Task: estimate the DFT (r2SCAN) result for tetragonal tantalum disilicide (I4/mmm, tetragonal).
Answer: Im ε<sub>inter</sub> at ħω = 3 eV 17 and Im ε<sub>inter</sub> at ħω = 5 eV 22

Q: What does hybrid DFT (HSE06) give for BaRuTeO6 (P312)?
A: The calculated lowest direct bandgap is 2.18 eV.

Task: estimate the DFT (r2SCAN) result for monoclinic Pu<sub>2</sub>PbCs<sub>3</sub>O<sub>9</sub> (Cm, monoclinic).
Answer: effective hole mass along a direction tilted 3° from the c axis 4.1 mₑ and effective hole mass parallel to b 8.7 mₑ

Q: What does hybrid DFT (HSE06) give for cubic Co<sub>4</sub>Cu<sub>3</sub>CaO<sub>12</sub> (Im-3, cubic)?
A: The largest magnitude of the magnetisation integrated over one O-centred atomic sphere is 0.15 μB.

Task: estimate the DFT (r2SCAN) result for tetragonal Ga<sub>2</sub>PtSc<sub>3</sub> (P4/mmm, tetragonal).
Answer: formation energy from the elements -0.87 eV per atom

Q: What does DFT (r2SCAN) give for monoclinic GaRh<sub>4</sub>V<sub>3</sub> (P2<sub>1</sub>, monoclinic)?
A: The average Bader volume of V is 9.6 Å3, the average Bader volume of Rh is 17.1 Å3 and the average Bader volume of Ga is 11.7 Å3.

Task: estimate the hybrid DFT (HSE06) result for tetragonal ReNa<sub>2</sub>F<sub>6</sub> (P4<sub>2</sub>/mnm, tetragonal).
Answer: calculated energy gap 4.05 eV

Q: What does DFT (r2SCAN) give for tetragonal SnZnRh (P4/nmm, tetragonal)?
A: The N(E<sub>F</sub>) including spin-orbit coupling is 0.40 per eV per atom.

Task: estimate the DFT (r2SCAN) result for monoclinic Rh<sub>2</sub>La<sub>3</sub>Si<sub>4</sub> (C2/m, monoclinic).
Answer: mean atomic volume 21.9 Å^3/atom

Q: What does DFT (r2SCAN) give for hexagonal GaZnEr (P6<sub>3</sub>/mmc, hexagonal)?
A: The reflectivity (450 nm) is 38 %, the reflectivity (550 nm) is 47 %, the reflectivity (633 nm) is 59 % and the reflectivity (650 nm) is 60 %.

Task: estimate the r²SCAN+rVV10 result for triclinic C<sub>2</sub>H<sub>8</sub>CdN<sub>4</sub>O<sub>8</sub>Re<sub>2</sub>S<sub>2</sub> (P-1, triclinic).
Answer: average Bader volume of Cd 15.7 Å3, average Bader volume of Re 11.7 Å3, average Bader volume of C 6.2 Å3, average Bader volume of O 17.2 Å3, average Bader volume of N 15.2 Å3 and average Bader volume of H 2.8 Å3

Q: What does r²SCAN+rVV10 give for monoclinic C<sub>11</sub>H<sub>11</sub>BrN<sub>2</sub>O<sub>2</sub> (P2<sub>1</sub>, monoclinic)?
A: The number of electrons in occupied 2p states per N atom is 3.7, the occupied N 2p band centre relative to the VBM is -4.63 eV, the number of electrons in occupied 4p states per Br atom is 5.0 and the occupied Br 4p band centre relative to the VBM is -1.99 eV.

Task: estimate the r²SCAN+rVV10 result for orthorhombic plumbous oxide (Imm2, orthorhombic).
Answer: mean atomic volume 19.1 Å^3/atom
As measured, PbO (P4/nmm) has a volume of 19.63 Å³/atom (78 K, diffraction).

Q: What does DFT (r2SCAN) give for rhombohedral Sc<sub>8</sub>As<sub>3</sub>NS<sub>3</sub> (R-3m, rhombohedral)?
A: The optical absorption per unit volume of a small spherical particle in water between 400 and 700 nm is 15 μm²/μm³ and the optical absorption per unit volume of a small spherical particle in water between 700 and 1350 nm is 13 μm²/μm³.

Task: estimate the r²SCAN+rVV10 result for trigonal HgAs<sub>2</sub> (P-3m1, trigonal).
Answer: EFG tensor eigenvalue V<sub>zz</sub> for As -8.05 ×10²¹ V/m², η<sub>Q</sub>(As) 0.00, As NQCC (absolute value) 60.5 MHz and highest-frequency As NQR line 30.2 MHz

Task: estimate the r²SCAN + SOC result for hexagonal C9H14AgN5S3 (P63/m).
Answer: valence-band spin-splitting energy 0.00 meV, valence-band spin-splitting coefficient α 0.00 eV Å, energy separation of the spin-split conduction bands 0.00 meV and spin-splitting parameter α of the conduction band 0.00 eV Å

Q: What does DFT (r2SCAN) give for tetragonal NiWZr<sub>2</sub> (P4/mmm, tetragonal)?
A: The bulk resistivity times mean free path along the axis where the product is largest is 13.8 ×10⁻¹⁶ Ω m².

Task: estimate the DFT (r2SCAN) result for trigonal AlMo<sub>2</sub> (P-3m1, trigonal).
Answer: number of electrons in occupied 4d states per Mo atom 5.3, mean energy of the filled molybdenum 4d states measured from the Fermi level -2.64 eV, number of electrons in occupied 3p states per Al atom 2.2 and mean energy of the filled aluminum 3p states measured from the Fermi level -3.65 eV

Task: estimate the r²SCAN+U+rVV10 result for Fr2CrI4 (I4/mmm).
Answer: mean atomic volume 45.0 Å^3/atom

Task: estimate the DFT (r2SCAN) result for Tb3Ni13B2 (P6/mmm).
Answer: Im ε<sub>inter</sub> at ħω = 0.5 eV 98, Im ε<sub>inter</sub> at ħω = 0.75 eV 71, Im ε<sub>inter</sub> at ħω = 1 eV 54, Im ε<sub>inter</sub> at ħω = 1.25 eV 36, Im ε<sub>inter</sub> at ħω = 1.5 eV 28 and Im ε<sub>inter</sub> at ħω = 2 eV 24

Q: What does r²SCAN shifted to the HSE06 gap give for KZn(BH4)Cl2 (P21/m)?
A: The long-wavelength index of refraction is 1.60, the clamped-ion dielectric permittivity ε(∞) is 2.57, the refractive index at 589 nm is 1.62, the optical birefringence (λ → ∞) is 0.043, the birefringence at 589 nm is 0.045 and the Abbe's number is 45.

Task: estimate the r²SCAN+rVV10 result for trigonal PaLiNaCl<sub>6</sub> (P-31c, trigonal).
Answer: absolute local spin moment on Pa including SOC 0.86 μB and total spin mag. moment incl. SO coupling 0.93 μB per formula unit

Task: estimate the DFT (r2SCAN) result for the 237Np Mössbauer spectrum of KSrNpO4 (I4mm).
Answer: Np IS vs. NpAl<sub>2</sub> -38 mm/s

Task: estimate the DFT (r2SCAN) result for monoclinic GaNi<sub>8</sub>Sb<sub>2</sub> (C2/m, monoclinic).
Answer: average Bader volume of Ni 11.6 Å3, average Bader volume of Ga 11.8 Å3 and average Bader volume of Sb 17.4 Å3

Q: What does hybrid DFT (HSE06) give for Cs2Zr7CI18 (R-3)?
A: The calculated energy gap is 0.32 eV.

Q: What does r²SCAN + SOC give for Zr2Ni2InSb (Pm)?
A: The valence-band spin-splitting energy is 0.00 meV, the valence-band spin-splitting coefficient α is 0.11 eV Å, the energy separation of the spin-split conduction bands is 6 meV and the spin-splitting parameter α of the conduction band is 0.19 eV Å.

Task: estimate the DFT (r2SCAN) result for monoclinic CrMo<sub>8</sub>W<sub>2</sub> (C2/m, monoclinic).
Answer: absolute local spin moment on Cr including SOC 1.13 μB

Task: estimate the DFT (r2SCAN) result for tetragonal PtCo<sub>2</sub>Sc<sub>3</sub> (P4/mmm, tetragonal).
Answer: unscreened Drude plasma energy 5.07 eV, smallest principal value of unscreened ħω_p 4.55 eV, lowest plasmon energy 13.03 eV, solar absorptance at zero transmittance 47 %, luminous transmittance of a 10 nm thick film 30 % and width of the photon-energy range with hyperbolic dispersion 0.00 eV

Q: What does r²SCAN+rVV10 give for orthorhombic Sr<sub>3</sub>AsN (Pnma, orthorhombic)?
A: The electron effective mass along b is 0.36 mₑ, the conduction-band effective mass along a is 0.62 mₑ and the electron m* (∥ c) is 0.82 mₑ.

Task: estimate the DFT (r2SCAN) result for tetragonal CuRh<sub>2</sub>Nb (P4/mmm, tetragonal).
Answer: bulk resistivity times mean free path along the axis where the product is largest 24.6 ×10⁻¹⁶ Ω m²

Task: estimate the DFT (r2SCAN) result for cubic Cd<sub>3</sub>Y (Fm-3m, cubic).
Answer: nearest-neighbour Cd–Cd distance 3.09 Å and shortest Y–Cd distance 3.09 Å

Task: estimate the DFT (r2SCAN) result for Sc3MnC4 (Immm).
Answer: Sc 3d projected DOS at the Fermi level (states/eV per Sc atom) 0.24, Mn 3d projected DOS at the Fermi level (states/eV per Mn atom) 0.52 and C 2p projected DOS at the Fermi level (states/eV per C atom) 0.15